| Compound | Symmetry | System | Method | Remark | Calculated bandgap [eV] | observed |
|---|---|---|---|---|---|---|
| Cu3PSSe3 | Cm | - | MN15 | doubtful | 3.48 | - |
| α-cristobalite GeO2 | P4_12_12, #92 | - | GW (G0W0 from HSE06) | - | 7.20 | GeO2 (rutile, P42/mnm): band gap 4.68 eV (10 K, optical absorption) |
| ScGaBr6 | Fm-3m | - | hybrid DFT (HSE06) | - | 1.55 | - |
| Rb2CaSe2O8 | R-3m | - | DFT (PBEsol) | - | 3.64 | - |
| Pd2CoTi2Si4 | P-3m1, #164 | +1.6% uniaxial strain along [11-20], other dimensions held | hybrid DFT (HSE06) | - | 0.00 | - |
| Ni2AuCuIn8 | P422 | +1.5% shear strain between [001] and [110] | r2SCAN+SOC | - | 0.00 | - |
| Pt3Se4 | C2/m, #12 | - | hybrid DFT (HSE06) | - | 0.00 | - |
| CuMn3 | Pmmn, #59 | on the lattice of Ni3Cu | DFT (r2SCAN) | doubtful | 0.00 | - |
| AgF2H | R-3m, #166 | - | GW (G0W0 from PBE) | - | 4.55 | - |
| Au2Ag5 | I4/mmm, #139 | - | hybrid DFT (HSE06) | - | 0.00 | - |
| ZrCr4Se8 | P-3m1, #164 | +1.5% biaxial strain in the (0001) plane | hybrid DFT (HSE06) | - | 0.00 | - |
| GaInP2 | P3m1, #156 | -4.5% biaxial strain in the (0001) plane | HSE06@PBE | - | 1.42 | unstrained Ga0.5In0.5P (alloy, F-43m): band gap 1.85 eV (direct) |